Computed values

formula & space group & observed & theory & result \\
\hline
2H delafossite copper(I) aluminate & - & volume = 9.99 Å³/atom (diffraction) & rev-vdW-DF2 & volume 10.2 Å3/atom \\
barium zirconium selenide & Pnma & - & DFT-PBEsol & Hill shear modulus 27.68 GPa; E_Hill 69.76 GPa; Poisson's ratio (Voigt–Reuss–Hill average) 0.260; longitudinal acoustic velocity (polycrystalline average) 3.821 km s⁻¹; transverse elastic wave velocity in the polycrystal 2.175 km s⁻¹ \\